We ran HSE06 on CdAl2O4 (I41/amd, no. 141) and found that its calculated widest band gap in the vicinity of the Fermi level is 4.287 eV and its calculated energy separation between the highest filled and lowest empty states is 4.287 eV.
We ran PBE+D3 on substitutional F on the O site (site 3 of 6) in ordered Mg0.5Zn0.5O (Pm, no. 6) (1 out of 12) and found that its calculated widest band gap in the vicinity of the Fermi level is 1.917 eV and its calculated energy separation between the highest filled and lowest empty states is 0.000 eV. In the lab, Mg0.5Zn0.5O (alloy) shows a band gap of 4.5 eV (film).
When a neutral Ge antisite on the Si site (site 9 of 10) in Ge2Si5 (P1, no. 1) (28-atom simulation cell) is calculated with LDA, the calculated widest band gap in the vicinity of the Fermi level is 0.404 eV and the calculated energy separation between the highest filled and lowest empty states is 0.404 eV.
We ran PBEsol+D3 on a neutral Ga antisite on the In site in InGa2AlO6 (R3, no. 146) (40-atom simulation cell) and found that its calculated widest band gap in the vicinity of the Fermi level is 2.546 eV and its calculated energy separation between the highest filled and lowest empty states is 2.546 eV.
We ran RPBE on a neutral Si-site vacancy (site 1 of 4) in GeSi2N4 (Pm, no. 6) (28-atom simulation cell) and found that its calculated widest band gap in the vicinity of the Fermi level is 2.742 eV and its calculated energy separation between the highest filled and lowest empty states is 0.000 eV.
When Ge substituting for Si in hexagonal diamond Si (P63/mmc) (under -1.5% of biaxial strain in the (0001) plane, 1 in 36) is calculated with HSE06, the calculated widest band gap in the vicinity of the Fermi level is 0.985 eV and the calculated energy separation between the highest filled and lowest empty states is 0.985 eV. In experiments on undoped Si (4-layer polytype, P63/mmc), the band gap is 1.2 eV (optical transmission).
When substitutional Ba on the Rb site in B2 RbI (1 out of 16) is calculated with PBE, the calculated widest band gap in the vicinity of the Fermi level is 3.543 eV and the calculated energy separation between the highest filled and lowest empty states is 0.000 eV. In the lab, undoped RbI (rocksalt, Fm-3m) shows a band gap of 6.1 eV.
When substitutional Cu on the Zn site in Zn2GaAl3O8 (R-3m, no. 166) (1 out of 4) is calculated with PBE+D3, the calculated widest band gap in the vicinity of the Fermi level is 2.300 eV and the calculated energy separation between the highest filled and lowest empty states is 0.000 eV.
When SrCu2S2 (I4/mmm, no. 139) is calculated with PBEsol, the calculated widest band gap in the vicinity of the Fermi level is 0.897 eV and the calculated energy separation between the highest filled and lowest empty states is 0.897 eV.
We ran PBE+D3(BJ) on substitutional Se on the I site in AgO4I (I-42m, no. 121) (1 out of 4) and found that its calculated widest band gap in the vicinity of the Fermi level is 1.305 eV and its calculated energy separation between the highest filled and lowest empty states is 0.000 eV. Measurements on undoped AgO4I (I41/a) find an optical gap of 1.69 eV (powder, direct, UV-vis diffuse reflectance).
We ran RPBE on cubic AlAs and found that its calculated widest band gap in the vicinity of the Fermi level is 1.577 eV and its calculated energy separation between the highest filled and lowest empty states is 1.577 eV. Measurements on it find a band gap of 2.16 eV (298 K).
We ran PBE+D3 on ordered Mg0.4Zn0.6S (Cm, no. 8) and found that its calculated widest band gap in the vicinity of the Fermi level is 2.648 eV and its calculated energy separation between the highest filled and lowest empty states is 2.648 eV.
When substitutional Li on the Na site in NaI (Fm-3m, no. 225) (1 out of 16) is calculated with HSE06@PBE, the calculated widest band gap in the vicinity of the Fermi level is 4.648 eV and the calculated energy separation between the highest filled and lowest empty states is 4.648 eV. In experiments on undoped NaI (Fm-3m), the band gap is 5.9 eV.
We ran HSE06 on LiGaSSe (Pmn21) and found that its calculated widest band gap in the vicinity of the Fermi level is 1.717 eV and its calculated energy separation between the highest filled and lowest empty states is 1.717 eV.
When substitutional Ga on the Cd site (site 1 of 3) in CdZnSSe (P3m1, no. 156) (1 out of 9) is calculated with PBEsol, the calculated widest band gap in the vicinity of the Fermi level is 1.050 eV and the calculated energy separation between the highest filled and lowest empty states is 0.000 eV. Measurements on Cd0.5Zn0.5S0.5Se0.5 (wurtzite, P63mc) find a band gap of 2.43 eV (film, 300 K, optical transmission).
When Nb substituting for Hf in Pb2HfTiO6 (Amm2) (1 in 4) is calculated with PBE, the calculated widest band gap in the vicinity of the Fermi level is 2.523 eV and the calculated energy separation between the highest filled and lowest empty states is 0.000 eV.